## C2H12B2N2 in P21/c, at 4 GPa
ωB97X results
computed band gap E_g: 12.66 eV

## ScHfNi4Si2 in Amm2
HSE results
computed band gap E_g: 0.00 eV

## ZrB12 in Fm-3m, under biaxial strain of +1.2% in the (111) plane
GGA-PBEsol results
computed band gap E_g: 0.00 eV
lab value: unstrained ZrB12 (Fm-3m): band gap = 0 eV (a metal, no gap)

## C10H6Te2 in P-1, under biaxial strain of -2.4% in the (001) plane
HSE06+D3 results
computed band gap E_g: 2.66 eV